Simulation summary

TlScTi2S6 [Pmm2] by PET-OMat-S (machine-learned potential) (remark: without LO-TO splitting) -> highest zone-center phonon 422 cm⁻¹
In2AlAs3 [I-4m2], uniaxial strain ∥ [110]: -3% by GGA-PBEsol (remark: without LO-TO splitting) -> highest zone-center phonon 348 cm⁻¹
Ge2SSe, sheet, +0.5% biaxial strain in its plane by GGA-PBEsol (remark: without LO-TO splitting) -> highest zone-center phonon 313 cm⁻¹
W2SSeTe2 [P3m1], under biaxial strain of +1.5% in the (0001) plane by r2SCAN+D3(BJ) (remark: without LO-TO splitting) -> highest zone-center phonon 388 cm⁻¹
InGa2Al2Sb5 [R3m] by GGA-PBE (remark: without LO-TO splitting) -> highest zone-center phonon 310 cm⁻¹
HfPt6Si6 [P6/mmm] by PET-OMat-S (machine-learned potential) (remark: without LO-TO splitting) -> highest zone-center phonon 458 cm⁻¹
Ag3Bi2SbS6 [P-3m1] by DFT-LDA (remark: without LO-TO splitting) -> highest zone-center phonon 255 cm⁻¹
SrBaH4 [P4/mmm] by GGA-PBE (remark: without LO-TO splitting) -> highest zone-center phonon 956 cm⁻¹
TiRu2Al [P4/mmm], uniaxial strain ∥ [001]: +3% by GGA-PBE (remark: without LO-TO splitting) -> highest zone-center phonon 323 cm⁻¹
Ga2O3 [R3m], cell parameters taken from Al2O3 by GGA-PBEsol (remark: without LO-TO splitting) -> highest zone-center phonon 857 cm⁻¹; vs experiment: unstrained Ga2O3 (monoclinic beta, C2/m): highest zone-centre phonon 766.7 cm⁻¹ (single crystal, 300 K, Raman scattering)
Y2Sc4AlN7 [Imm2] by PET-OMAD-S (machine-learned potential) (remark: without LO-TO splitting) -> highest zone-center phonon 677 cm⁻¹
TiCl4 [P2/c] by PBE+D3(BJ) (remark: without LO-TO splitting) -> highest zone-center phonon 442 cm⁻¹
MgMo4Al [C2/m] by PET-OMat-S (machine-learned potential) (remark: without LO-TO splitting) -> highest zone-center phonon 341 cm⁻¹
Sn2SeH2 [C2/m] by rev-vdW-DF2 (remark: without LO-TO splitting) -> highest zone-center phonon 1254 cm⁻¹
NaO4I [I41/a], uniaxial strain ∥ [110]: -2.4% by CHGNet 0.3.0 (machine-learned potential) (remark: without LO-TO splitting) -> highest zone-center phonon 759 cm⁻¹; vs experiment: unstrained NaO4I (I41/a): highest zone-centre phonon 847.3 cm⁻¹ (powder, 293 K, Raman)
CuBiC2O6 [R-3] by SevenNet-0 (machine-learned potential) (remark: without LO-TO splitting) -> highest zone-center phonon 1340 cm⁻¹
SiCO4 [Cmmm] by SevenNet-l3i5+D3(BJ) (machine-learned potential) (remark: doubtful: it relaxed to a cell whose proportions differ from the given one's by over 8%; without LO-TO splitting) -> highest zone-center phonon 1751 cm⁻¹
B2AsSb [P3m1], -1.6% biaxial strain in the (0001) plane by PW91 (remark: without LO-TO splitting) -> highest zone-center phonon 658 cm⁻¹
rock-salt CaSe [Fm-3m] by r2SCAN+D3(BJ)-ATM (remark: without LO-TO splitting) -> highest zone-center phonon 186 cm⁻¹; vs experiment: highest zone-centre phonon 168 cm⁻¹ (single crystal, infrared reflection)
InTe [I4/mcm], under biaxial strain of +2% in the (001) plane by GGA-PBEsol (remark: without LO-TO splitting) -> highest zone-center phonon 182 cm⁻¹
Na4Cl3Br [I4/mmm], +1.5% biaxial strain in the (100) plane by GGA-PBE (remark: without LO-TO splitting) -> highest zone-center phonon 192 cm⁻¹
bromellite (BeO) by GGA-PBEsol (remark: without LO-TO splitting) -> highest zone-center phonon 871 cm⁻¹; vs experiment: highest zone-centre phonon 1097 cm⁻¹ (bromellite, Raman)
PbTiO2S [P4/mmm] by GGA-PBE (remark: without LO-TO splitting) -> highest zone-center phonon 375 cm⁻¹
SnC5Si2 [P3m1] by GFN1-xTB (tight binding) (remark: without LO-TO splitting) -> highest zone-center phonon 1037 cm⁻¹
RePtSb [F-43m] by DFT-LDA (remark: doubtful; without LO-TO splitting) -> highest zone-center phonon 167 cm⁻¹
Ga6P4SbAs [Cm] by GFN1-xTB (tight binding) (remark: without LO-TO splitting) -> highest zone-center phonon 328 cm⁻¹
Mg3Cd3As4 [P-42m] by PET-OMat-S (machine-learned potential) (remark: without LO-TO splitting) -> highest zone-center phonon 279 cm⁻¹
NbP [I41md] by revPBE (remark: without LO-TO splitting) -> highest zone-center phonon 378 cm⁻¹; vs experiment: highest zone-centre phonon 389.2 cm⁻¹ (non-centrosymmetric body-centred tetragonal (NbAs type), single crystal, 300 K, polarized micro-Raman)
L10 PtNi, under 4 GPa pressure by MEAM (force field) (remark: without LO-TO splitting) -> highest zone-center phonon 251 cm⁻¹
B1 VC, under 20 GPa pressure by PET-MAD-S 1.6 (machine-learned potential) (remark: without LO-TO splitting) -> highest zone-center phonon 611 cm⁻¹
MgCdZnTe3 [P3m1] by MACE-MPA-0+D3(BJ) (machine-learned potential) (remark: without LO-TO splitting) -> highest zone-center phonon 262 cm⁻¹
NbRu4MoC6 [P-6m2] by PET-OMat-S (machine-learned potential) (remark: without LO-TO splitting) -> highest zone-center phonon 638 cm⁻¹